mBJ run on ZrTiO4 in P-4m2, at 2 GPa finished: calculated min. direct gap = 3.472 eV [experiment: ZrTiO4 (alloy, Pbcn) at ambient pressure: band gap = 3.65 eV (diffuse reflectance at room temperature)]